## tetragonal CsLiSe in P4/nmm, no. 129
DFT (LDA) results
elastic tensor component C13: 17.67 GPa
elastic tensor component C33: 37.77 GPa
elastic tensor component C44: 11.21 GPa
Poisson's ratio ν_H in the Hill approximation: 0.254
longitudinal wave velocity of the polycrystalline aggregate: 3.134 km s⁻¹
shear sound speed (polycrystalline): 1.800 km s⁻¹

## In3Al2P5 in I-4m2
DFT (PBEsol) results
elastic tensor component C13: 58.43 GPa
elastic tensor component C33: 104.6 GPa
elastic tensor component C44: 48.16 GPa
Poisson's ratio ν_H in the Hill approximation: 0.288
H_V (empirical estimate): 5.560 GPa
longitudinal wave velocity of the polycrystalline aggregate: 5.595 km s⁻¹

## Ba2OPo in P4/nmm
DFT (LDA) results
elastic tensor component C13: 17.50 GPa
elastic tensor component C33: 87.90 GPa
elastic tensor component C44: 9.81 GPa
Poisson's ratio ν_H in the Hill approximation: 0.324
longitudinal wave velocity of the polycrystalline aggregate: 3.221 km s⁻¹
shear sound speed (polycrystalline): 1.642 km s⁻¹

## tetragonal CuO in P42/mmc, no. 131
DFT (PBEsol) results
elastic tensor component C13: 148.9 GPa
elastic tensor component C33: 377.7 GPa
elastic tensor component C44: 8.42 GPa
Poisson's ratio ν_H in the Hill approximation: 0.436
measured: CuO (C2/c): Poisson's ratio 0.31 (polycrystal, measured elastic data extrapolated to full density)